We ran PET-OMat-S+D3(BJ) (machine-learned potential) on orthorhombic CaSnO$_3$ (Cmcm) (-2% uniaxial strain parallel to [100]) and found that its volume per atom is 12 Å³ per atom. In the lab, unstrained CaSnO3 (Pm-3m) shows a volume of 10.97 Å³/atom (diffraction).

When monoclinic CaZn$_2$GaAl (C2) is calculated with DFT (PBEsol), the volume per atom is 19 Å³ per atom.